GGA-PBEsol gives the (11-20) face of HgZnBiBr [P3m1] (4.7 Å film) a conduction band minimum below the vacuum level of 3.66 eV.
GGA-PBEsol gives the (100) surface of ZrSe2 [P21/c] (19.2 Å film) a conduction band minimum below the vacuum level of 5.31 eV. When ZrSe2 (P-3m1) is measured, the electron affinity is 5.02 eV ((001) face, photoemission threshold minus known band gap).
PBE+D3(BJ) gives the (11-20) face of 2H-zinc sulphide (11.3 Å film) a conduction band minimum below the vacuum level of 3.52 eV. When ZnS (cubic, F-43m) is measured, the electron affinity is 3.9 eV (298 K).
r²SCAN predicts that the (001) face of B1 cadmium(II) oxide (21.5 Å film) has a conduction band minimum below the vacuum level of 4.96 eV.
GGA-PBEsol predicts that the (010) face of Ga<sub>5</sub>P<sub>2</sub>As<sub>3</sub> [Cm] (5.9 Å film) has a conduction band minimum below the vacuum level of 4.96 eV.
WC predicts that the (010) face of Mg<sub>2</sub>ZnO<sub>3</sub> [Immm] (8.6 Å film) has a conduction band minimum below the vacuum level of 2.44 eV.
revPBE gives a sheet of WSSe [Cm] (3 layers) (remark: doubtful) a conduction band minimum below the vacuum level of 3.80 eV.
LDA gives the (100) surface of Ga3AsSb2 [Imm2] (8.6 Å film) a conduction band minimum below the vacuum level of 4.08 eV.
PBE+D3(BJ) predicts that a free-standing 2D crystal of 1T-hafnium diselenide [P-3m1] (4 layers) has a conduction band minimum below the vacuum level of 5.08 eV.
r²SCAN gives the (11-20) face of GeSi<sub>5</sub> [P3m1] (7.8 Å film, hydrogen-capped) a conduction band minimum below the vacuum level of 3.41 eV.
B3LYP gives the (001) face of α-cristobalite-like carbon dioxide [P4<sub>1</sub>2<sub>1</sub>2] (8.5 Å film) a conduction band minimum below the vacuum level of 2.74 eV.
HSE predicts that the (100) surface of Al5P4As [I-4] (13.2 Å film) has a conduction band minimum below the vacuum level of 4.42 eV.
PBEsol+D3(BJ) predicts that the (110) face of α-tin [Fd-3m] (9.4 Å film, hydrogen-capped) has a conduction band minimum below the vacuum level of 4.29 eV.
LDA predicts that a free-standing 2D crystal of orthorhombic antimony triselenide [Pnma] (1 layer) has a conduction band minimum below the vacuum level of 4.86 eV. In experiments on Sb2Se3 (Pnma), the electron affinity is 4.15 eV.
GGA-PBE predicts that a (111) film of Cs2GeCl6 (about 11 Å thick, with Cu for the outermost Cs) has a conduction band minimum below the vacuum level of 6.59 eV.
GGA-PBE predicts that the (0001) face of Ti<sub>3</sub>Se<sub>4</sub> [P6<sub>3</sub>/m] (5.3 Å film) has a conduction band minimum below the vacuum level of 4.34 eV.
LDA predicts that a sheet of alpha-SnO [P4/nmm] (1 layer) has a conduction band minimum below the vacuum level of 2.78 eV. In experiments on SnO (P4/nmm), the electron affinity is 3.8 eV (printed film about 4 nm thick, UPS).
GGA-PBEsol gives the (11-20) face of ZnGePAs [R3m] (7.8 Å film) a conduction band minimum below the vacuum level of 4.72 eV.
PBE0@PBE predicts that a (010) film of MgZn2S3 (about 12 Å thick ({110} on the underlying cubic axes), with Se for the outermost S) has a conduction band minimum below the vacuum level of 2.65 eV.
HSE06@PBE predicts that the (11-20) face of B<sub>3</sub>AlN<sub>4</sub> [P3m1] (4.0 Å film) has a conduction band minimum below the vacuum level of 3.12 eV.
r²SCAN predicts that a free-standing 2D crystal of In<sub>6</sub>Te<sub>3</sub>Se<sub>2</sub>S (remark: doubtful) has a conduction band minimum below the vacuum level of 4.07 eV.
rev-vdW-DF2 gives a free-standing 2D crystal of In<sub>2</sub>TeSe [R3m] (2 layers) a conduction band minimum below the vacuum level of 4.92 eV.
GGA-PBEsol gives the (010) face of BaSrCuO<sub>3</sub> [Imm2] (8.1 Å film) a conduction band minimum below the vacuum level of 2.74 eV.
GGA-PBE gives a sheet of CrSiTe3 [R-3] (3 layers) a conduction band minimum below the vacuum level of 4.47 eV.